[PBEsol] ordered Nb₂BSn₀.₅Ge₀.₅ [P6̄m2, no. 187]: volume = 15.3 Å³/atom
[WC] Hf₂OS [P6₃/mmc, no. 194]: volume = 14.0 Å³/atom
[PBEsol] La4Au2O [I4/mmm]: volume = 26.0 Å³/atom
[SevenNet-l3i5 (machine-learned potential)] YAg4Al [F-43m]: volume = 20.4 Å³/atom
[HSE06] ordered In₀.₂₅Ga₀.₇₅P₀.₅Sb₀.₅ [Pm, no. 6], -1.5% uniaxial strain along [100]: volume = 25.4 Å³/atom
[PBEsol] Ga₃AsSb₂ [P3m1, no. 156], at 4 GPa: volume = 25.0 Å³/atom
[GFN1-xTB (tight binding)] Ga4NP2As [Pmm2]: volume = 20.2 Å³/atom
[vdW-DF-cx] Ba₂Zn₂BiSbF₂ [P4mm, no. 99]: volume = 23.6 Å³/atom
[LDA] Na₂YBiTe₂Se₂ [P2/m, no. 10]: volume = 27.9 Å³/atom
[PBEsol] paratellurite (TeO₂), -3% biaxial strain in the (110) plane: volume = 13.7 Å³/atom [measured: unstrained TeO2 (P41212): volume = 14.70 Å³/atom (diffraction)]
[optB88-vdW] HgInAlTe4 [I-4]: volume = 34.5 Å³/atom
[HSE12s] Co₂HfGe₂ [I4/mmm, no. 139]: volume = 14.0 Å³/atom
[SCAN+rVV10] Sc₄Sb₃Se [Pm3̄m, no. 221]: volume = 23.9 Å³/atom
[r2SCAN+D3(BJ)-ATM] SrPtWO6 [P312]: volume = 14.0 Å³/atom
[WC] CdTl₄P₄S [R3m, no. 160]: volume = 27.4 Å³/atom
[r2SCAN] Y₂MnV₃Al₄C₂ [Fmmm, no. 69] (remark: not the ground state): volume = 15.6 Å³/atom